Calculated properties

Q: What does DFT (r2SCAN) give for Ti3W15In2 (space group P4/mmm)?
A: The bulk modulus is 221 GPa.

Q: What does DFT (r2SCAN) give for Lu2O8WZr (space group I-42m, tetragonal)?
A: The volume is 11.8 Å³/atom.

Q: What does hybrid DFT (HSE06) give for Ho4O9Ra3 (space group R32, rhombohedral) (remark: 4f levels left out)?
A: The theoretical band gap is 4.41 eV.

Q: What does DFT (r2SCAN) give for NaEuHf2O6 (space group Cmmm)?
A: The volume is 13.1 Å³/atom.

Task: estimate the DFT (PBEsol) result for Hf2O8SbY (space group P1, triclinic).
Answer: volume 12.1 Å³/atom

Task: estimate the DFT (r2SCAN) result for Hf2N2Zr (space group R-3m, rhombohedral).
Answer: formation energy -1.61 eV/atom

Q: What does r²SCAN+rVV10 give for BiPtSb (space group P213, cubic)?
A: The bulk modulus is 109 GPa.

Task: estimate the DFT (PBE) result for CsZn2F5 (space group Cc).
Answer: density 3.99 g/cm³, energy above competing phases 19 meV/atom and cohesive energy 3.50 eV/atom

Task: estimate the DFT (r2SCAN) result for BiSb3Zr2 (space group P21/m, monoclinic).
Answer: formation energy -0.54 eV/atom

Q: What does r²SCAN+rVV10 give for O3PbRb2Sn (space group R3m, rhombohedral)?
A: The density is 5.56 g/cm³, the energy above competing phases is 45 meV/atom and the cohesive energy is 3.91 eV/atom.

Task: estimate the r²SCAN+rVV10 result for La3MoN5 (space group I4/mcm, tetragonal).
Answer: formation energy -1.46 eV/atom

Q: What does DFT (r2SCAN) give for CuF6Na2 (space group P42/mnm, tetragonal)?
A: The largest atomic moment is 0.55 μB, the magnetisation is 0.00 T and the lead of parallel spins over the best other order is 0.0 meV per magnetic atom.

Task: estimate the r²SCAN+rVV10 result for KCd2Zn2Sb3 (space group P63/mmc).
Answer: bulk modulus 35 GPa

Q: What does DFT (PBE) give for Al2GeLaPt (space group I4mm, tetragonal)?
A: The magnetic moment is 0.00 μB/atom.

Task: estimate the r²SCAN+rVV10 result for AsBa2 (space group P-3m1, trigonal).
Answer: density 3.66 g/cm³, energy above competing phases 79 meV/atom, cohesive energy 3.57 eV/atom and states at Fermi level 0.51 per eV per atom

Task: estimate the DFT (PBE) result for Cl6K2Pd (space group I4/m, tetragonal).
Answer: volume 27.7 Å³/atom
As measured, Cl6K2Pd (Fm-3m) has a volume of 24.86 Å³/atom (diffraction).

Q: What does r²SCAN+rVV10 give for KNi4Sb2 (space group R-3m, rhombohedral)?
A: The density is 6.56 g/cm³, the energy above competing phases is 8 meV/atom, the cohesive energy is 3.97 eV/atom and the states at Fermi level is 0.64 per eV per atom.

Task: estimate the DFT (r2SCAN) result for Cl2KO2Os (space group C2221, orthorhombic).
Answer: formation energy -1.24 eV/atom

Q: What does DFT (r2SCAN) give for BaOs4Sb12 (space group Im-3, cubic)?
A: The density is 9.43 g/cm³, the energy above competing phases is -26 meV/atom, the cohesive energy is 4.06 eV/atom and the states at Fermi level is 0.75 per eV per atom.

Q: What does r²SCANh give for AgBaBrO2 (space group Cmcm, orthorhombic)?
A: The formation energy is -1.47 eV/atom.

Q: What does DFT (PBE) give for LuHfIr2 (space group Fm-3m)?
A: The density is 16.72 g/cm³, the energy above competing phases is 49 meV/atom, the cohesive energy is 7.18 eV/atom and the states at Fermi level is 0.77 per eV per atom.

Task: estimate the r²SCAN+rVV10 result for BrOTh (space group R-3m, rhombohedral).
Answer: formation energy -2.96 eV/atom

Q: What does DFT (r2SCAN) give for Be4N4Si (space group P-43m, cubic)?
A: The magnetic moment is 0.00 μB/atom.

Q: What does r²SCAN+rVV10 give for BeCaHP (space group P3m1, trigonal)?
A: The density is 2.51 g/cm³, the energy above competing phases is -101 meV/atom and the cohesive energy is 3.91 eV/atom.